Within rVV10, orthorhombic PdSe₂ (Pbca) is found to have a volume of 21.2 Å³ per atom. Measurements on it find a volume of 21.20 Å³/atom (diffraction).

rhombohedral CsGeCl₃ (R3m) was studied in GW (G0W0 from PBE), where its computed smallest direct gap equals 2.506 eV.

Within SevenNet-l3i5 (machine-learned potential), rhombohedral NaKTaNbO₆ (R3) (remark: doubtful; without LO-TO splitting) is found to have a highest zone-center phonon of 898 cm⁻¹.

Within PBEsol, trigonal Ga₅AlN₅P (P3m1) (+1.5% shear deformation between [1-100] and [11-20]) is found to have a mean distance to the nearest neighbour of 1.969 Å, a shortest distance from Al to its first shell of neighbours of 1.897 Å and a longest distance from Al to its first shell of neighbours of 1.964 Å.

Within HSE03, tetragonal La₂Ti₂O₅Se (P4/mmm) is found to have a computed band gap of 0.00 eV.

Within rigid-ion Morse (force field), monoclinic ordered Mg₀.₂₅Zn₀.₇₅O (Pc) is found to have an energy relative to the I-42m order of 0.323 meV/atom.

monoclinic Cu₂As₂O₇ (C2) (biaxially strained by -1% in the (100) plane) was studied in PBE (remark: not the ground state), where its volume equals 13.1 Å³ per atom. Measurements on unstrained Cu2As2O7 (C2/c) find a volume of 12.40 Å³/atom (293 K, diffraction).

Within r2SCAN, orthorhombic Sc₂GaAlN₄ (Imm2) is found to have a hole mass (harmonic mean over directions) of 0.368 m_e.

Within r2SCAN, cubic TaMg (Pm-3m) (remark: doubtful: the cell is unstable against strain in DFT) is found to have an elastic constant C11 of 96.99 GPa, an elastic constant C12 of 124.4 GPa and an elastic constant C44 of 95.80 GPa.

Ta3NbNi8 (P3m1) was studied in PET-OMat-S (machine-learned potential), where its volume equals 12.9 Å³ per atom.

SnGeSi2O8 (C2) (+2.4% biaxial strain in the (001) plane) was studied in PBEsol, where its electron effective mass equals 0.62 electron masses.

Within PBEsol, rhombohedral Sc₃In₃GaN₇ (R3m) (biaxially strained by +1.5% in the (0001) plane) is found to have a volume of 11.8 Å³ per atom.

Within PBE+D3(BJ), NbW2MoSe8 (Pmm2) (-0.75% biaxial strain in the (010) plane) is found to have a lattice constant a of 3.292 Å, a lattice constant b of 12.67 Å, a lattice constant c of 5.704 Å, a density of 8.290 g/cm³, a mean distance to the nearest neighbour of 2.536 Å and a shortest distance from Mo to its first shell of neighbours of 2.531 Å.

orthorhombic Ta₂Mo₃Co₃ (Amm2) was studied in PET-OMat-S (machine-learned potential) (remark: without LO-TO splitting), where its highest zone-center phonon equals 246 cm⁻¹.

Within PBE, zinc-blende Si₀.₅Ge₀.₅ is found to have a computed band gap of 0.62 eV. Experiment gives Si0.5Ge0.5 (alloy, amorphous) an optical gap of 1.45 eV (film, hydrogenated a-Si,Ge:H, about 50 at.% Ge, glow discharge, Tauc plot).

Within r2SCAN, rhombohedral HfVN₂ (R-3m) is found to have a volume of 10.2 Å³ per atom.

Within r²SCAN+D3(BJ), InGa5Te6 (Cm) is found to have a hole mass (harmonic mean over directions) of 0.224 m_e.

MnP-type PtGe (Pnma) was studied in PBE, where its volume equals 17.0 Å³ per atom. As measured, PtGe (Pnma) has a volume of 16.14 Å³/atom (diffraction).

hexagonal SiO₂ (P6₂22) ((0001)-plane biaxial strain: +2.4%, cell clamped out of plane) was studied in non-SCC DFTB (tight binding), where its energy relative to the unstrained cell equals 13.93 meV/atom and its mean in-plane stress, positive in tension equals 6.912 GPa.

Os (P63/mmc) was studied in vdW-DF-cx, where its volume equals 14.0 Å³ per atom. As measured, Os (P63/mmc) has a volume of 13.99 Å³/atom (diffraction).

Within PET-OMat-S (machine-learned potential), Ti8Al2C3N3 (P3m1) is found to have an elastic constant C44 of 127.8 GPa.

hexagonal ordered W₀.₅Mo₀.₅Se₂ (P-6m2) (ε_[0001] = -2.25%, uniaxial) was studied in optB88-vdW (remark: without LO-TO splitting), where its highest zone-center phonon equals 335 cm⁻¹.

Within HSE06@PBE, tetragonal CsNaHI (P4mm) is found to have a computed smallest direct gap of 4.423 eV.

monoclinic Mg₂Cd₃HgTe₆ (Cm) (biaxially strained by +1% in the (100) plane) was studied in MACE-MPA-0 (machine-learned potential), where its volume equals 36.4 Å³ per atom.

Within PET-OMAD-S (machine-learned potential), tetragonal HfTaC₂ (P4/mmm) is found to have a shear modulus (Hill average) of 168.0 GPa, a Young's modulus (Hill average) of 416.8 GPa, an elastic constant C11 of 476.6 GPa, an elastic constant C12 of 224.4 GPa, an elastic constant C13 of 95.38 GPa and an elastic constant C33 of 624.5 GPa. Measurements on HfTaC2 (alloy, Fm-3m) find a Young's modulus of 559.3 GPa.

Within PBE+U, triclinic CsRb₃MnO₄ (P-1) is found to have a lattice constant a of 6.750 Å, a lattice constant b of 7.131 Å and a lattice constant c of 9.837 Å.

hexagonal BaPtSb (P-6m2) was studied in RPBE (remark: doubtful), where its mean Fermi velocity equals 4.502 10⁵ m/s.

Within PBE, In3Ga2PAs4 (Imm2) (+4.5% shear strain between [001] and [010]) is found to have a mean distance to the nearest neighbour of 2.551 Å, a shortest distance from P to its first shell of neighbours of 2.462 Å and a longest distance from P to its first shell of neighbours of 2.609 Å.

CuAlO2 (P4mm) was studied in PBEsol (remark: without LO-TO splitting), where its highest zone-center phonon equals 830 cm⁻¹. Experiment gives CuAlO2 (rhombohedral delafossite, R-3m) a highest zone-centre phonon of 767.2 cm⁻¹ (Raman spectroscopy).

Within LDA, Zr5TiN6 (C2/m) (+4.5% uniaxial strain along [001]) is found to have a density of states within about 0.4 eV of the Fermi level of 0.349 states/eV per atom, an energy relative to the unstrained cell of 25.55 meV/atom and a uniaxial stress, positive in tension of 16.20 GPa.

Within PBE+D3(BJ), monoclinic LiAg₃Cl₄ (C2/m) (biaxially strained by +1.5% in the (001) plane) (remark: doubtful: the differences between the cells may be largely numerical noise or rounding) is found to have a hole mass (harmonic mean over directions) of 1.007 m_e.

NbSbO5 (Cc) (-1.6% biaxial strain in the (001) plane) was studied in PBE, where its energy relative to the unstrained cell equals 5.200 meV/atom and its mean in-plane stress, positive in tension equals -4.039 GPa.